Q: What does DFT (PBEsol) give for the neutral V_Al defect (next to 8 Al, 2 Rh and 2 Ti) in TiRh2Al8 (Immm) (33-atom supercell, elemental reference states)?
A: The defect formation energy is 1.77 eV.

Q: What does DFT (PBEsol) give for BaCaAuO2Cl (P2/m)?
A: The polycrystalline longitudinal elastic wave velocity vl is 3.631 km s⁻¹, the aggregate shear-wave velocity VS is 1.803 km s⁻¹ and the Debye temperature (elastic) is 215.7 K.

Task: estimate the r2SCAN+rVV10 result for a 2D slab of MnGeTe3 (R-3) (layer number N = 1).
Answer: average nearest-neighbor distance ⟨dNN⟩ 2.595 angstrom, geometric thickness (center to center of the outermost atoms) 3.601 angstrom and unit-cell edge length a 6.876 angstrom

Task: estimate the DFT (LDA) result for the Ti_W defect in WRh3 (P63/mmc) (site fraction 1/6) (remark: doubtful: it includes the strain energy of another functional's geometry).
Answer: substitution energy E_sub -1.72 eV

Task: estimate the GAM result for Al3BAs2P2 (Cm).
Answer: ε∞ (isotropic average) 9.057 and orientationally averaged refractive index in the long-wavelength limit 3.010

Task: estimate the hybrid DFT (HSE06) result for the (11-20) surface of Ti3Ru4Zn (R-3m) (4.3 Å film) (remark: doubtful: it includes the strain energy of another functional's geometry).
Answer: E_surf 2.61 J m⁻²

Q: What does HSE03 give for a ScCo(110) slab (Pm-3m) (10.9 Å thick layer)?
A: The net magnetic moment μ is 0.25 Bohr magnetons per atom.

Task: estimate the DFT (LDA) result for LaScSe2 (R-3m).
Answer: density of states N(E) averaged over approximately EF ± 0.2 eV 0.550 states/eV per atom and ⟨vF⟩ 5.605 10⁵ m/s

Q: What does MS0 give for a neutral Sb vacancy (site 1 of 3) in InGa4P2Sb3 (R3m) (30-atom cell)?
A: The density of states N(E) averaged over approximately EF ± 0.4 eV is 0.198 states/eV per atom.

Q: What does r2SCAN+SOC give for a neutral W-on-Ta antisite (3-fold site) in Ta2NbWC3 (R3m) (28-atom cell, from the pure elements) (remark: doubtful: it includes the strain energy of another functional's geometry)?
A: The defect formation energy is 0.95 eV.

Q: What does DFT (r2SCAN) give for an ordered Mg0.2Cd0.2Zn0.6Te(010) slab (Cm) (8.8 Å thick layer)?
A: The conduction band minimum below the vacuum level is 3.26 eV.

Task: estimate the DFT (LDA) result for a neutral H interstitial in K2NbCl6 (P-3m1) (27-atom cell).
Answer: density of states N(E) averaged over approximately EF ± 0.4 eV 0.631 states/eV per atom

Task: estimate the PET-OMAD-S (machine-learned potential) result for a neutral C vacancy (site 2 of 3) in TaNb4C5 (R-3m) (40-atom cell, from the pure elements).
Answer: defect formation energy -0.08 eV

Task: estimate the PBEsol+D3 result for an ordered Cd0.6Hg0.2Zn0.2S(11-20) slab (R3m) (6.1 Å thick layer).
Answer: valence band maximum below the vacuum level 5.67 eV

Task: estimate the optPBE-vdW result for a (10-10) film of YPt2Sn (about 12 Å thick, with Au for the outermost Pt).
Answer: density of states N(E) averaged over approximately EF ± 0.2 eV 0.492 states/eV per atom

Q: What does PET-MAD-S 1.6 (machine-learned potential) give for Ag2Te3 (Immm)?
A: The E_form is 0.03 eV atom⁻¹.

Task: estimate the rVV10 result for I substituting for Te (site 2 of 3) in HfZrSeTe3 (Cm) (1 in 18).
Answer: substitution energy E_sub -0.57 eV

Task: estimate the DFT (r2SCAN) result for a CaSc4Zn5(101) slab (P4/mmm) (9.9 Å thick layer).
Answer: E_surf 1.48 J m⁻²

Q: What does DFT (PBEsol) give for a Sc4SiTe3(100) slab (I4/mmm) (8.5 Å thick layer)?
A: The E_surf is 0.52 J m⁻².

Q: What does PET-OMat-S (machine-learned potential) give for Hf4ZrC2N3 (I4mm) (remark: without LO-TO splitting)?
A: The highest optical phonon frequency at Γ is 586 cm-1.

Task: estimate the r2SCAN+D3(BJ)-ATM result for Ca substituting for Sc in AlB2-type ScB2 (P6/mmm) (1 in 8).
Answer: density of states N(E) averaged over approximately EF ± 0.4 eV 0.270 states/eV per atom

Q: What does r2SCAN+D3(BJ)-ATM give for the H_O defect (site 1 of 2) in ScAlO3 perovskite (Pnma) (site fraction 1/24)?
A: The net magnetic moment of the simulation cell (spin only) is 1 μB and the maximum local spin moment is 0.409 μB.

Task: estimate the BEEF-vdW result for the neutral Mn_Pt defect (next to 1 Mn and 11 Pt) in MnPt8 (I4/mmm) (Pt-rich environment, 27 atoms per supercell) (remark: doubtful: it includes the strain energy of another functional's geometry).
Answer: defect formation energy 0.37 eV

Q: What does r2SCAN+rVV10 give for KLiCrO4 (I-4)?
A: The cell volume per atom is 17.0 Å³ per atom.
In experiments on KLiCrO4 (Pna21), the volume is 15.01 Å³/atom (diffraction).

Task: estimate the PBEsol+D3 result for In substituting for Pb in Rb2PbO3 (Pnma) (1 in 4).
Answer: net magnetic moment of the simulation cell (spin only) 1 μB and maximum local spin moment 0.618 μB

Q: What does vdW-DF-C09 give for Na2CdBr4 (Cmmm)?
A: The cell volume per atom is 28.5 Å³ per atom.

Task: estimate the DFT (r2SCAN) result for the Sn_Si defect (next to 2 Ge and 2 Si) in ordered Ge0.375Si0.625 (P-4m2) (site fraction 1/20).
Answer: unit-cell edge length a 3.931 angstrom, c 11.09 angstrom, ⟨dNN⟩ (dopant site, 4-fold coordination) 2.555 angstrom and ΔV/V (per-atom volumes) 1.865 %

Task: estimate the DFT (r2SCAN) result for the neutral v_Ir defect (next to 10 Ir and 2 V) in VIr8 (I4/mmm) (supercell of 27 atoms).
Answer: avg. 1NN radial relaxation around the defect (+ outward, − inward) -0.002 angstrom and maximum host-atom displacement Δr_max 0.058 angstrom

Q: What does DFT (PBEsol) give for ordered Al1.5In0.5O3 (C2/m)?
A: The hole effective mass (harmonic mean over directions) is 1.817 mₑ, the shear modulus (VRH average) is 73.54 GPa, the Young's modulus (Voigt–Reuss–Hill average) is 193.6 GPa, the largest normal-mode wavenumber at the simulation cell's Brillouin-zone center is 884.7 cm-1, the Hill-averaged Poisson ratio is 0.316 and the polycrystalline longitudinal elastic wave velocity vl is 7.467 km s⁻¹.

Q: What does r2SCAN+D3(BJ) give for MgSc5Ir4 (P4/mmm)?
A: The E_form is -0.95 eV atom⁻¹.

Task: estimate the PET-MAD-S 1.6 (machine-learned potential) result for TaNbWMo (F-43m).
Answer: polycrystalline longitudinal elastic wave velocity vl 4.281 km s⁻¹, aggregate shear-wave velocity VS 2.169 km s⁻¹ and Debye temperature (elastic) 282.2 K

Q: What does hybrid DFT (HSE06) give for rubidium incorporated on the potassium sublattice (site 2 of 3) in K₃WO₃F₃ (R3, #146) (1 in 12)?
A: The calculated maximum gap around the Fermi energy is 6.121 eV and the calculated HOMO-LUMO energy gap ΔEHL is 6.121 eV.
Experiment gives undoped K3WO3F3 (monoclinic, Cm) a band gap of 4.3 eV (298 K).